First-principles data

[HSE06+D3(BJ)] HfSSe in P3m1, at p = 1.5 GPa: lowest ω_opt(Γ) (< 0 if imaginary) = 28.19 cm⁻¹
[r²SCAN+D3(BJ)] beta-As2Te3 in R-3m, -1.5% uniaxial strain along [0001]: lowest ω_opt(Γ) (< 0 if imaginary) = -27.15 cm⁻¹
[PET-OMAD-S (machine-learned potential)] InAl3SbAs3 in P3m1, on the lattice of GaAl3SbAs3: lowest ω_opt(Γ) (< 0 if imaginary) = 36.05 cm⁻¹
[DFT (PBEsol)] K5H3F2 in C2/m: lowest ω_opt(Γ) (< 0 if imaginary) = 81.46 cm⁻¹
[PET-OMat-S (machine-learned potential)] Cs2GeCl5Br in I4mm, [110] axis strained by +1.6%, remaining dimensions unchanged: lowest ω_opt(Γ) (< 0 if imaginary) = 34.06 cm⁻¹
[DFT (PBEsol)] ZnHgSeTe in P3m1, under biaxial strain of +3% in the (001) plane: lowest ω_opt(Γ) (< 0 if imaginary) = 21.21 cm⁻¹
[hybrid DFT (HSE06)] L1₂-ordered Pd3Ag, under biaxial strain of -1.5% in the (001) plane: lowest ω_opt(Γ) (< 0 if imaginary) = 135.3 cm⁻¹
[DFT (PBEsol)] In3GaN2As2 in Cm, under biaxial strain of -0.5% in the (010) plane: lowest ω_opt(Γ) (< 0 if imaginary) = 41.95 cm⁻¹
[PET-OMAD-S (machine-learned potential)] PbSnSe2 in P4/mmm, -0.8% biaxial strain in the (001) plane: lowest ω_opt(Γ) (< 0 if imaginary) = -43.91 cm⁻¹
[HSEsol] Al2In2PAsSb2 in Fmm2, under uniaxial strain of -1% in the [100] direction: lowest ω_opt(Γ) (< 0 if imaginary) = 63.74 cm⁻¹
[DFT (r2SCAN)] MoSi2-type Ti2Pd in I4/mmm, -0.75% uniaxial strain along [100]: lowest ω_opt(Γ) (< 0 if imaginary) = 151.9 cm⁻¹
[DFT (PBEsol)] ordered Ga0.5Al0.5N in P4/mmm, at p = 3 GPa: lowest ω_opt(Γ) (< 0 if imaginary) = 228.2 cm⁻¹
[DFT (PBEsol)] ordered Cs0.25K0.75Cl in Cmmm, (010) plane strained biaxially by +4.5%, remaining dimensions unchanged: lowest ω_opt(Γ) (< 0 if imaginary) = 43.81 cm⁻¹
[DFT (r2SCAN)] CaCd2Sb2 in P-3m1, at p = 2 GPa: lowest ω_opt(Γ) (< 0 if imaginary) = 50.47 cm⁻¹
[HISS] MgCoGe in P4/nmm, (001) plane strained biaxially by +1.5%, remaining dimensions unchanged: lowest ω_opt(Γ) (< 0 if imaginary) = 155.7 cm⁻¹
[DFT (PBEsol)] HfTiMnPd in P4mm: lowest ω_opt(Γ) (< 0 if imaginary) = 99.68 cm⁻¹
[hybrid DFT (HSE06)] Mg4ZnCd3Al4 in P-43m: lowest ω_opt(Γ) (< 0 if imaginary) = 71.48 cm⁻¹
[DFT (r2SCAN)] Mg2Be3S4Se in Imm2: lowest ω_opt(Γ) (< 0 if imaginary) = 66.34 cm⁻¹, average high-frequency dielectric constant = 4.593, direction-averaged n(0) = 2.143
[PET-OMAD-S (machine-learned potential)] RuAl2 in I4/mmm, +0.75% uniaxial strain along [001]: lowest ω_opt(Γ) (< 0 if imaginary) = 231.8 cm⁻¹
[PET-OMat-S (machine-learned potential)] YTl2InCl6 in R3: lowest ω_opt(Γ) (< 0 if imaginary) = 30.88 cm⁻¹
[DFT (r2SCAN)] Ba2MgH6 in P-3m1: lowest ω_opt(Γ) (< 0 if imaginary) = 97.43 cm⁻¹, average high-frequency dielectric constant = 4.420, direction-averaged n(0) = 2.102, extraordinary minus ordinary refractive index = 0.019
[MACE-MPA-0 (machine-learned potential)] TaMo3 in Immm: lowest ω_opt(Γ) (< 0 if imaginary) = 154.9 cm⁻¹
[DFT (PBEsol)] diamond (carbon), under uniaxial strain of -1% in the [110] direction: lowest ω_opt(Γ) (< 0 if imaginary) = 1310 cm⁻¹, orientation-averaged phonon thermal conductivity at room temperature = 2449 W/(m K), direction-averaged lattice contribution to the thermal conductivity at room temperature with every element isotopically pure = 3359 W/(m K); vs measured: unstrained C (Fd-3m): thermal conductivity 2400 W/(m K) (single crystal, 295 K)
[DFT (PBEsol)] Mg8Cu2AlZn in P422, under uniaxial strain of -1% in the [001] direction: lowest ω_opt(Γ) (< 0 if imaginary) = 98.65 cm⁻¹
[DFT (r2SCAN)] SrTaP2O8 in C2/m, (001) plane strained biaxially by +2%, remaining dimensions unchanged: lowest ω_opt(Γ) (< 0 if imaginary) = 41.58 cm⁻¹
[EAM (force field)] Ta2Pd in P4/nmm, +1.5% shear strain between [001] and [100]: lowest ω_opt(Γ) (< 0 if imaginary) = 71.78 cm⁻¹
[HISS] Na2BaSrP2 in P-4m2: lowest ω_opt(Γ) (< 0 if imaginary) = 67.56 cm⁻¹
[PET-MAD-S 1.6 (machine-learned potential)] SnHfSi2O8 in Cmm2: lowest ω_opt(Γ) (< 0 if imaginary) = 111.2 cm⁻¹, orientation-averaged phonon thermal conductivity at room temperature = 9.713 W/(m K), direction-averaged lattice contribution to the thermal conductivity at room temperature with every element isotopically pure = 9.806 W/(m K)
[PET-OMAD-S (machine-learned potential)] TiZnIn2 in P4/mmm, constrained to the ScZnIn2 lattice: lowest ω_opt(Γ) (< 0 if imaginary) = 80.56 cm⁻¹
[optB88-vdW] orthorhombic germanium(II) sulfide, applied [010]–[100] shear of +4.5%: lowest ω_opt(Γ) (< 0 if imaginary) = 38.05 cm⁻¹
[DFT (PBEsol)] YGaAl2N4 in Pmm2, +2.4% uniaxial strain along [010]: lowest ω_opt(Γ) (< 0 if imaginary) = 132.9 cm⁻¹, average high-frequency dielectric constant = 6.020, direction-averaged n(0) = 2.454
[PET-OMAD-S (machine-learned potential)] Y3CuGa2Al3 in P-62m: lowest ω_opt(Γ) (< 0 if imaginary) = 111.1 cm⁻¹